{"compound": "ZrSiO4", "space_group": "F-43m", "method": "MACE-MPA-0+D3(BJ) (machine-learned potential)", "arithmetic mean of the Voigt and Reuss shear moduli [GPa]": 14.62, "polycrystalline Young's modulus (Hill) [GPa]": 41.81, "C11 [GPa]": 112.8, "C12 [GPa]": 93.36, "C44 [GPa]": 19.24, "Hill-averaged Poisson ratio": 0.430, "observed": "ZrSiO4 (I41/amd): shear modulus = 109.3 GPa (single crystal, 295 K, Voigt-Reuss-Hill average of measured adiabatic elastic constants); ZrSiO4 (phase not stated): Poisson's ratio = 0.25 (298 K); ZrSiO4 (zircon, I41/amd): Young's modulus = 195 GPa (ceramic, 298 K, monolithic, average of four samples, flexure load-deflection)"}
{"compound": "AgGaTe2", "space_group": "I-42d", "method": "DFT-r2SCAN", "me* [mₑ]": 0.08}
{"compound": "I2O5", "space_group": "P21/c", "method": "HSE06@PBE", "computed minimum vertical band gap [eV]": 4.102}
{"compound": "PtNiGeSi", "space_group": "No. 26", "method": "DFT-PBE", "ΔHf [eV per atom]": -0.46}
{"compound": "monoclinic titanium monoxide", "system": "(001) biaxial strain, ε = -1%", "method": "DFT (LDA)", "remark": "doubtful", "average DOS within approximately ±0.2 eV of the Fermi level [states/eV per atom]": 0.398}
{"compound": "Ni3Fe", "space_group": "No. 12", "method": "revPBE", "average DOS within approximately ±0.2 eV of the Fermi level [states/eV per atom]": 1.245, "average Fermi velocity [10⁵ m/s]": 2.506, "spin polarisation of the electronic states near the Fermi level [%]": -74.17, "maximum local spin moment [μ_B]": 2.854, "observed": "Fe0.25Ni0.75 (Pm-3m): ordered moment = 3.1 μB (single crystal, for Fe, 300 K, atomically ordered, neutron scattering)"}
{"compound": "chalcopyrite silver aluminum selenide", "system": "(110) biaxial strain, ε = -1.5%", "method": "SCAN", "computed Eg [eV]": 1.59, "observed": "unstrained AgAlSe2 (chalcopyrite, I-42d): band gap = 2.55 eV"}
{"compound": "calcite-type zinc carbonate", "system": "(10-10) biaxial strain, ε = -2%", "method": "DFT-PBE", "E(ε) − E(0) [meV atom⁻¹]": 5.231}
{"compound": "In2S3 (indium sulfide)", "space_group": "No. 166", "system": "(0001) biaxial strain, ε = -0.75%", "method": "PET-OMat-S+D3(BJ) (machine-learned potential)", "E(ε) − E(0) [meV atom⁻¹]": 1.091, "mean in-plane stress σ∥ (positive = tensile) [GPa]": -1.068}
{"compound": "TiBiFe2O6", "space_group": "No. 146", "method": "CHGNet 0.3.0 (machine-learned potential)", "remark": "without LO-TO splitting", "top zone-centre optical mode [1/cm]": 587}
{"compound": "NaCrWS4", "space_group": "No. 10", "method": "DFT-PBEsol", "magnetic moment per atom [Bohr magnetons per atom]": 0.24}
{"compound": "Mg4SSeTe2", "space_group": "No. 139", "method": "DFT-PBE", "cell volume per atom [Å^3/atom]": 23.2}